Q: What does r2SCAN+U give for MnRhSbO6 in C2/c?
A: The distance to the convex hull is 131 meV atom⁻¹, the total density of states (TDOS) at EF is 0.33 per eV per atom, the γ_band is 6.93 mJ/(mol K²), the theoretical density is 6.36 g/cm^3 and the ΔEf with SOC is -1.437 eV atom⁻¹.

Q: What does r2SCAN+rVV10 give for K2NpI2Cl4 in C2/m?
A: The CBM effective mass is 25.00 m₀.

Task: estimate the r2SCAN result for melt-quenched amorphous B14Fe78Hf8 (remark: a learned potential made the glass; the density missed its lab check).
Answer: Young's modulus E 132.290 GPa, mean coordination by solid-angle shells 12.205 and mean bond length by solid-angle shells 2.549 Å

Q: What does r2SCAN with spin–orbit coupling give for In2Te2S in C2/m?
A: The σ/τ in the direction of maximum conductivity at zero doping and T = 600 K is 1.5e-05 ×10¹⁸ per Ω m s and the σ2/τ (undoped, 600 K) is 3.8e-06 ×10¹⁸ per Ω m s.

Task: estimate the r2SCAN result for Sm5Rh4 in Pnma.
Answer: enthalpy of formation -0.75 eV atom⁻¹
Measurements on it find a formation enthalpy of -598.5 kJ/mol (direct synthesis calorimetry at 1273 K).

Task: estimate the r2SCAN with spin–orbit coupling result for Ni8Pt2Si in C2/m.
Answer: local orbital moment on Pt with [0.66 0 1] as the spin quantisation axis 0.066 μB and local orbital moment on Pt with [−0.21 0 1] as the spin quantisation axis 0.080 μB

Q: What does r2SCAN with HSE06 band edges give for W replacing Sb in InSbO4 in P21/c (at the allowed chemical potentials that minimize its formation energy) (remark: further charges may be stable)?
A: The defect formation energy ΔHD,q (q = +1, EF = EV) is -2.50 eV and the defect formation energy ΔHD,q (q = 0, EF = EV) is 0.22 eV.

Task: estimate the r2SCAN result for Nb3Sb2Te5 in I-43m (remark: signs depend on the cell's orientation).
Answer: electronic contribution to the Pockels coefficient r41 -0.09 pm/V

Q: What does DD-RSH-CAM give for O vacancy in Sr5V3O12F in P63/m (site 6h at 0.53 0.13 0.25) (remark: further charges may be stable)?
A: The charge-state transition level (1+/2+) under the CBM is 3.67 eV.

Q: What does r2SCAN give for MnVSe3 in P21/m?
A: The spontaneous magnetization is 0.68 T and the spin polarization ratio at the Fermi level is 100 %.

Task: estimate the r2SCAN result for Hf5TiFe4 in P4/mmm.
Answer: zz component of the Ti electric-field-gradient tensor in its principal axis system 1.51 ×10²¹ V/m², Ti quadrupolar asymmetry parameter ηQ 0.00, abs(CQ) for Ti 9.00 MHz and highest Ti NQR frequency 1.93 MHz

Q: What does r2SCAN give for BaZnIrO5 in C2/c?
A: The zz component of the Ir electric-field-gradient tensor in its principal axis system is 11.9 ×10²¹ V/m², the Ir quadrupolar asymmetry parameter ηQ is 0.90, the abs(CQ) for Ir is 234 MHz and the highest Ir NQR frequency is 132 MHz.

Task: estimate the r2SCAN result for MgTaPt6 in P4/mmm.
Answer: lowest bare plasma energy over all polarisations 3.31 eV, lowest plasmon frequency 21.54 eV and width of the hyperbolic frequency range 0.00 eV

Task: estimate the r2SCAN with HSE06 band edges result for Na on Ba's site in rock-salt BaO in Fm-3m.
Answer: lattice relaxation energy for electron capture by the 0 charge state 0.65 eV, average phonon energy for electron capture in charge state 0 32 meV, lower bound on the Huang–Rhys factor S for electron capture in charge state 0 20.4, classical energy barrier to non-radiative electron capture by the defect in charge state 0 2.08 eV and peak photon energy emitted if electron capture by the 0 charge state is radiative 2.32 eV

Q: What does r2SCAN+rVV10 and r2SCAN give for anti-Ruddlesden–Popper Ca4Bi2O?
A: The hole polaron effective mass is 0.39 m₀.

Q: What does r2SCAN+rVV10 with HSE06 band edges give for Sn replacing Bi in BiO(IO3) in Pca21 (chemical potentials set by the host's decomposition products) (remark: further charges may be stable)?
A: The defect formation energy ΔHD,q (q = +1, EF = EV) is 0.75 eV.

Task: estimate the r2SCAN+rVV10 with HSE06 band edges result for ScNbO4(010) on top of Ge4As2Te7(0001) (remark: this method missed its lab check).
Answer: CBO (ScNbO4 − Ge4As2Te7) 1.43 eV

Task: estimate the r2SCAN+rVV10 result for AlIrBr6 in C2.
Answer: Al a-axis RMS displacement at 298 K 0.099 angstrom, Al rms displacement from equilibrium along b, ⟨u_b²⟩^(1/2), at 298 K 0.099 angstrom, rms vibrational amplitude of aluminum in the c direction at 298 K 0.118 angstrom, Ir a-axis RMS displacement at 298 K 0.086 angstrom, Ir rms displacement from equilibrium along b, ⟨u_b²⟩^(1/2), at 298 K 0.085 angstrom and rms vibrational amplitude of iridium in the c direction at 298 K 0.103 angstrom

Task: estimate the r2SCAN+U result for BaLa3Ti4O12 in P1.
Answer: net magnetization 0.15 μ_B/atom

Q: What does r2SCAN give for the 193Ir Mössbauer spectrum of SrIrCu2 in R-3m?
A: The iridium quadrupole splitting Δ is 2.24 mm/s, the zz component of the Ir electric-field-gradient tensor in its principal axis system is 14.5 ×10²¹ V/m² and the Ir quadrupolar asymmetry parameter ηQ is 0.00.

Task: estimate the r2SCAN with HSE06 band edges result for F replacing O in MgCd7O8 in P3m1 (1b site at fractional coordinates 1/3, 2/3, 0.89, optimal growth conditions for forming this defect) (remark: further charges may be stable; Its formation energy is below zero at every Fermi level, so either the crystal takes up this defect in bulk, or a competing phase that would limit it isn't listed).
Answer: defect formation energy ΔHD,q (q = 0, EF = EV) -0.29 eV

Task: estimate the r2SCAN+rVV10 result for Li3Sr2HgSb4 in P-4m2.
Answer: abs(CQ) for Hg 10.2 MHz and highest Hg NQR frequency 5.09 MHz

Q: What does HSE06 give for Fr2FeCl6 in Fm-3m?
A: The maximum absolute site-projected moment within Fe spheres is 3.86 μB.

Task: estimate the r2SCAN+rVV10 and r2SCAN result for chalcopyrite MgGeSb2.
Answer: hole polaron effective mass 0.19 m₀